Computed values

Calculations on Sc₅CSe₄ in I4/m, no. 87 with r2SCAN yield a bulk modulus of 75.2 GPa.

With r2SCAN, we obtain for ScLa₂BaO₅ in Immm, no. 71 a bulk modulus of 120 GPa.

Calculations on Ir₅NiSc₆ in Cmmm, no. 65 with r2SCAN yield a bulk modulus of 167 GPa.

Calculations on CoTi₂As in P2₁/m, no. 11 with r2SCAN yield a bulk modulus of 144 GPa.

With r2SCAN, we obtain for Cu₂CaF₈ in I422, no. 97 a bulk modulus of 38.8 GPa.

With r2SCAN+rVV10, we obtain for ordered SnTe₀.₂₅S₀.₇₅ in Pmn2₁, no. 31 a bulk modulus of 28.4 GPa.

With r2SCAN, we obtain for LiHC₂O₂ in P1̄, no. 2 a bulk modulus of 31.7 GPa.

With r2SCAN, we obtain for Mo₂V₆Nb in C2/m, no. 12 a bulk modulus of 188 GPa.

With r2SCAN, we obtain for K₂BiWO₈P in Ibca, no. 73 a bulk modulus of 52.5 GPa.

Calculations on Pd₃CuAg₃O₈ in C2/m, no. 12 with r2SCAN yield a bulk modulus of 109 GPa.

Calculations on Fe3PtN in Pm-3m with r2SCAN yield a bulk modulus of 219 GPa.

Calculations on Ba10TiRu4O20 in Fmm2 with r2SCAN yield a bulk modulus of 112 GPa.

With r2SCAN, we obtain for La5YN4 in C2/m a bulk modulus of 66.2 GPa.

Calculations on Rh6PtSn in C2/m with r2SCAN yield a bulk modulus of 241 GPa.

With r2SCAN, we obtain for Al₂Sc₂Y in P4/mbm, no. 127 a bulk modulus of 61.8 GPa.

With r2SCAN, we obtain for LaCsP₄O₁₂ in P2₁, no. 4 a bulk modulus of 45.2 GPa.

Calculations on W₂NaCs₃O₈ in P3̄m1, no. 164 with r2SCAN yield a bulk modulus of 26.7 GPa.

Calculations on Ba₆GeO₂ in C2/m, no. 12 with r2SCAN+rVV10 yield a bulk modulus of 10.2 GPa.

With r2SCAN, we obtain for SnAuZr₄C₂ in P6̄m2, no. 187 a bulk modulus of 142 GPa.

With r2SCAN, we obtain for Sc6NbO12 in R-3 a bulk modulus of 156 GPa.

With r2SCAN+rVV10, we obtain for C₃₂H₂₂Cd₂N₆O₁₄ in P1̄, no. 2 a bulk modulus of 13.4 GPa.

Calculations on LaCO in C2/m with r2SCAN yield a bulk modulus of 88.7 GPa.

With r2SCAN, we obtain for KHf₂As₃O₁₂ in R3̄c, no. 167 a bulk modulus of 110 GPa.

Calculations on BaZrP₂O₈ in P3̄, no. 147 with r2SCAN yield a bulk modulus of 34.8 GPa.

With r2SCAN, we obtain for ZnMgSi₂As₄ in I4̄, no. 82 a bulk modulus of 70.9 GPa.

With r2SCAN, we obtain for TiHf₂ScN₄ in P2/m, no. 10 a bulk modulus of 235 GPa.

Calculations on In₂PbS₄ in Pnma, no. 62 with r2SCAN yield a bulk modulus of 60.2 GPa.

Calculations on AlCoGe in Pnma, no. 62 with r2SCAN yield a bulk modulus of 134 GPa.

Calculations on Gd2S3-type Sc₂O₃ with r2SCAN yield a bulk modulus of 175 GPa. Measurements on Sc2O3 (Ia-3) find a bulk modulus of 188 GPa (isothermal).

Calculations on Pd₆NiFe in P4/mmm, no. 123 with r2SCAN yield a bulk modulus of 161 GPa.

With r2SCAN, we obtain for PtTi₃O in I4/mcm, no. 140 a bulk modulus of 194 GPa.

Calculations on In₂Zn₅Te₈ in I4̄m2, no. 119 with r2SCAN+rVV10 yield a bulk modulus of 41.5 GPa.